Simulation summary

Calculations on rhombohedral LiScS2 (R-3m) (under 8 GPa pressure) with PBEsol yield a hole mass (harmonic mean over directions) of 0.643 m_e.
Calculations on nickeline (NiAs) with r2SCAN yield a volume of 14.1 Å³/atom. As measured, it has a volume of 14.07 Å³/atom (diffraction).
Calculations on KTaO3 (Pm-3m) (at 15 GPa) with LDA yield a computed band gap of 2.21 eV. Experimentally, KTaO3 (perovskite, Pm-3m) at ambient pressure has a band gap of 3.5 eV (approximate).
With PET-OMAD-S (machine-learned potential), we obtain for defect chalcopyrite CdGa2Te4 (I-4) an elastic constant C44 of 26.03 GPa, a highest zone-centre vibration of the computed cell of 216.4 cm⁻¹, a Poisson's ratio (Hill average) of 0.246, a longitudinal speed of sound in a polycrystal of 3.018 km/s, a transverse speed of sound in a polycrystal of 1.751 km/s and an elastic Debye temperature of 183.5 K.
With PBEsol, we obtain for fergusonite LaNbO4 (C2/c) (at 4 GPa) a longest distance from La to its first shell of neighbours of 2.529 Å and a change in volume of -2.877 %.
Calculations on ScInN2 (R3m) (at 2.5 GPa) with LDA yield an electron effective mass of 0.21 m_e.
With PBEsol, we obtain for face-centered cubic Au a bulk modulus of 176 GPa. Measurements on Au (Fm-3m) find a bulk modulus of 171 GPa.
Calculations on C54 TiSi2 (Fddd) (under 4 GPa pressure) with r2SCAN yield a computed band gap of 0.00 eV. Measurements on TiSi2 (Fddd) at ambient pressure find a band gap of 0 eV (a metal, no gap).